First-principles data

Q: What does rVV10 give for C₂₂H₈S₆ in No. 2?
A: The computed smallest direct gap is 0.915 eV.

Task: estimate the HSE06 hybrid DFT result for TeSe₃O in No. 1.
Answer: computed smallest direct gap 1.961 eV and hole mass (harmonic mean over directions) 0.710 m_e

Q: What does HSE06 hybrid DFT give for rubidium tantalum niobium nitride (Rb₄TaNb₃N₈) in No. 81 (keeping the K₄TaNb₃N₈ lattice)?
A: The computed smallest direct gap is 3.227 eV and the median energy of the optical transitions is 6.431 eV.

Task: estimate the HSE06 hybrid DFT result for Ga5P3Se3 in Pmm2.
Answer: computed smallest direct gap 1.720 eV

Task: estimate the r2SCAN+rVV10 result for CoSeCl in No. 12.
Answer: computed smallest direct gap 1.118 eV

Measurements on unstrained WSnO4 (β, cubic, P213) find a band gap of 2.6 eV.
Q: What does HSEsol give for orthorhombic WSnO₄ (+4.5% shear deformation between [001] and [100])?
A: The computed smallest direct gap is 2.260 eV.

Task: estimate the HSE06 hybrid DFT result for Mg₂Ge₃ZnO₆ in No. 6 (keeping the Mg₂Sn₃ZnO₆ lattice).
Answer: computed smallest direct gap 2.248 eV and median energy of the optical transitions 6.729 eV

Q: What does optB88-vdW give for Cs₂PoI₆ in No. 225 (+3% isotropic strain within the (110) plane)?
A: The computed smallest direct gap is 1.377 eV.

Task: estimate the evGW@r2SCAN result for Sc₂SSe₂ in No. 12.
Answer: computed smallest direct gap 3.302 eV

Task: estimate the revTPSS result for cesium lithium zirconium fluoride (CsLiZrF₆) in No. 149 (-3% isotropic strain within the (0001) plane).
Answer: computed smallest direct gap 7.355 eV

Task: estimate the optB88-vdW result for cesium potassium sodium arsenide (CsKNaAs) in No. 164.
Answer: computed smallest direct gap 0.341 eV

Q: What does r2SCAN meta-GGA give for MgAu₂SiSe₄ in No. 121?
A: The computed smallest direct gap is 0.256 eV.

Task: estimate the r2SCAN meta-GGA result for Sr₂NH in No. 227 (keeping the Sr₂NF lattice).
Answer: computed smallest direct gap 1.924 eV

Q: What does HSE06 hybrid DFT give for Ca₄SeTe₃ in No. 65?
A: The computed smallest direct gap is 2.218 eV.

Task: estimate the r2SCAN meta-GGA result for lutetium tantalum oxide (LuTaO₄) in No. 141.
Answer: computed smallest direct gap 4.863 eV

Task: estimate the HSE06+D3(BJ) result for ZrSeTe in P1 (remark: doubtful).
Answer: computed smallest direct gap 0.208 eV

Task: estimate the HSE06+D3(BJ) result for tin bismuth telluride (SnBiTe₃) in No. 162.
Answer: computed smallest direct gap 0.461 eV

Task: estimate the MVS result for SrAt₂ in No. 164 (keeping the CaAt₂ lattice).
Answer: computed smallest direct gap 4.715 eV

Task: estimate the HSE06 hybrid DFT result for palladium platinum mercury oxide (Pd₂PtHg₂O₈) in No. 12.
Answer: computed smallest direct gap 2.391 eV and median energy of the optical transitions 5.219 eV

Q: What does OFR2 give for Sn3P4 in P-43m (on the lattice of Ge3P4) (remark: doubtful: the gap is so narrow that the bands may be crossed or inverted)?
A: The computed smallest direct gap is 0.572 eV.

Task: estimate the Hartree-Fock result for In₃Al₃P₂As₄ in No. 156 (+1.5% (0001) biaxial strain, out-of-plane dimension fixed).
Answer: computed smallest direct gap 7.005 eV

Q: What does r2SCAN meta-GGA give for indium aluminum arsenide (In₅AlAs₆) in No. 6?
A: The computed smallest direct gap is 0.407 eV.

When unstrained Xe (Fm-3m) is measured, the band gap is 9.29 eV.
Q: What does r2SCAN+D3(BJ) give for Xe in P63/mmc (-3.6% biaxial strain in the (0001) plane)?
A: The computed smallest direct gap is 6.906 eV.

Q: What does DFT (PBEsol) give for Sn₂BiScSe₂S₃ in No. 8?
A: The computed smallest direct gap is 0.528 eV.